Computed values

According to LDA, InMgNiPd in F-43m has a near-Fermi-level density of states (DOS, window half-width ≈ 0.2 eV) of 0.467 states/eV per atom and a ⟨vF⟩ of 7.443 10⁵ m/s. According to HSEsol, CdHg3Pb2Si2P8 in C2 has a theoretical bandgap of 0.0 eV. According to PBEsol0, stannite Cu2MgS4Sn has a theoretical bandgap of 2.1 eV. Experiment gives it a band gap of 1.6 eV. At the PBEsol level, Mn2Ta4VW in P4/mmm (+2% biaxial strain in the (001) plane) shows a theoretical bandgap of 0.0 eV. According to vdW-DF2, BiLa4SSe2 in Fmmm (remark: doubtful: it includes the strain energy of another functional's geometry) has a ΔHf of -1.8 eV/atom. At the rVV10 level, C6H6N2OS2 in P21 shows a theoretical bandgap of 1.6 eV. According to r2SCAN, AsB4Ga2In2P7 in P1 (P1 order with 17% unlike pairs) (remark: doubtful: a label or description may not fit the structure that was computed) has a ΔHf of -0.2 eV/atom. According to LDA, AlH3 in R-3c (at 15 GPa) has a volume of 6 Å^3/atom. Experiment gives AlH3 (Pnnm) at ambient pressure a volume of 9.52 Å³/atom (293 K, diffraction). At the r2SCAN level, AlFe3 in I4/mmm (-1% biaxial strain in the (001) plane) shows a near-Fermi-level density of states (DOS, window half-width ≈ 0.2 eV) of 0.752 states/eV per atom, a spin polarization near the Fermi level of -47.80 % and a largest on-site spin moment of 2.552 μB. Experimentally, unstrained AlFe3 (D03, Fm-3m) has an ordered moment of 2.14 μB (for Fe, the other Fe site, not Fe1). At the WC level, LiHTe in Pmc21 shows a ΔHf of -0.4 eV/atom. According to MACE-MPA-0+D3(BJ) (machine-learned potential), Br12Cs4Pb3Sn in I4/m has a ΔHf of -1.6 eV/atom. According to PBEsol+DMFT, AlNi8 in I4/mmm has a highest long-lived on-site d-electron moment in the paramagnetic (PM) phase of 0.229 μB, a maximum instantaneous local moment of a d shell of 1.025 μB and a ratio of the quasiparticle effective mass to the band mass of 1.971.